Computed values

| compound | symmetry | case | theory | remark | result | measured |
|---|---|---|---|---|---|---|
| rhombohedral KBa2O6At | R-3 | - | HISS | - | calculated minimum direct energy gap 4.679 eV; harmonic mean of the directional hole effective masses 1.978 m₀; c11 98.65 GPa; c12 51.10 GPa; c13 36.38 GPa; c33 104.5 GPa | - |
| tetragonal Rb2ZnGeTe4 | I-42m | - | LDA | without LO-TO splitting | highest optical phonon frequency at Γ 228 cm^-1 | - |
| Ti3Mo2 | R-3m | - | EAM (force field) | - | cell volume per atom 17 Å3/atom | - |
| orthorhombic BeTe (beryllium telluride) | Cmc21 | - | r²SCAN | - | lattice constant a 3.991 Å; b-axis length 6.907 Å; unit-cell parameter c 6.590 Å; density 4.995 g/cm3; average nearest-neighbor distance ⟨d_NN⟩ 2.449 Å; mean Be–neighbor distance (4 nearest neighbors) 2.452 Å | BeTe (zincblende, F-43m): density = 5.09 g/cm³ (calculated density) |
| trigonal ZnAt2 | P-3m1 | - | HSE06+D3 | without LO-TO splitting | highest optical phonon frequency at Γ 147 cm^-1 | - |
| TiMo2AlN4 | P3m1 | - | r2SCAN+SOC | - | formation energy per atom -0.9 eV/atom | - |
| rhombohedral NbBSe | R-3m | - | HSE06+D3(BJ) | without LO-TO splitting | highest optical phonon frequency at Γ 727 cm^-1 | - |
| hexagonal La2O3 | P-3m1 | - | PBEsol | - | cell volume per atom 16 Å3/atom | La2O3 (Ia-3): volume = 18.62 Å³/atom (diffraction) |
| GaB2P2Sb | P3m1 | - | BEEF-vdW | - | cell volume per atom 17 Å3/atom | - |
| rhombohedral In2Ga2AsP3 | R3m | at 2 GPa | r²SCAN | - | cell volume per atom 23 Å3/atom | - |
| tetragonal SrLa2S2F4 | I4/mmm | (001) plane strained biaxially by -1% | HSE06 | - | calculated electronic band gap 2.6 eV | - |
| K3BiSe4 | C2/m | on the lattice of Ag3BiSe4 | rev-vdW-DF2 | - | DOS within ~0.2 eV of E_F 0.731 states/eV per atom | - |